## trigonal In4SSe2Te (P3m1)
DFT-LDA results
average volume per atom: 28.6 A^3/atom

## monoclinic As2Ba2MnO8 (C2/m)
r²SCAN results
largest on-site spin moment: 4.530 μ_B

## Ge2S5Sc2, isolated sheet
HSEsol results
IP: 6.40 eV

## orthorhombic Hg2MgSTe2 (Imm2), uniaxially strained by +2% along [100]
GGA-PBEsol results
total energy per atom referenced to zero strain: 1.504 meV/atom
σ_uniaxial (tensile > 0): 0.808 GPa

## NbMoN2 (P-3m1), +2% biaxial strain in the (10-10) plane
PET-MAD-S 1.6 (machine-learned potential) results
average volume per atom: 10.7 A^3/atom

## low quartz (silica), +1.2% isotropic strain within the (0001) plane
PET-OMat-S (machine-learned potential) results
total energy per atom referenced to zero strain: 1.069 meV/atom
mean in-plane normal stress in the tension-positive convention: 1.061 GPa

## tetragonal ordered In0.5Sc0.5N (P-4m2)
DFT-LDA results
remark: doubtful: it includes the strain energy of another functional's geometry
ΔEf: -1.04 eV atom⁻¹

## alpha-AuF6O2, 8 GPa
r2SCAN+D3(BJ) results
length of lattice vector a: 4.505 Å
ρ: 5.987 g cm⁻³
average nearest-neighbour interatomic distance: 1.743 Å
change in cell volume: -15.60 %
observed: AuF6O2 (P-1): a = 4.935, b = 4.98, c = 5.013 Å (single crystal, 151 K, single-crystal X-ray diffraction, on the paper's own axes)

## monoclinic GeN8Si2Sn3 (Pm)
GGA-PBEsol results
calculated energy gap: 1.20 eV

## GeSi5C6 (P3m1), +3% uniaxial strain along [11-20]
CHGNet 0.3.0 (machine-learned potential) results
total energy per atom referenced to zero strain: 4.206 meV/atom
σ_uniaxial (tensile > 0): 4.121 GPa

## orthorhombic Al2CuRu (Cmmm), cell parameters taken from CoCuAl2
GGA-PBE results
density of states within about 0.4 eV of the Fermi energy: 0.503 states/eV per atom

## trigonal MoS2Se2W (P3m1), -2% isotropic strain within the (0001) plane
PET-OMat-S+D3(BJ) (machine-learned potential) results
average volume per atom: 18.1 A^3/atom